[PBEsol] zinc-blende ZnTe: V/N = 27.9 Å³/atom; vs measured: volume 28.22 Å³/atom (diffraction)
[PBE] AlB2-type HfB2 (P6/mmm, No. 191): D(E) averaged from about 0.2 eV below to about 0.2 eV above E_F = 0.100 states/eV per atom
[LAK] trigonal CaMg2As2 (P-3m1, No. 164), at 1 gigapascals: V/N = 23.1 Å³/atom; vs measured: CaMg2As2 (P-3m1) at ambient pressure: volume 23.26 Å³/atom (diffraction)
[PBEsol] AlB2-type NbB2 (P6/mmm, No. 191): V/N = 9.1 Å³/atom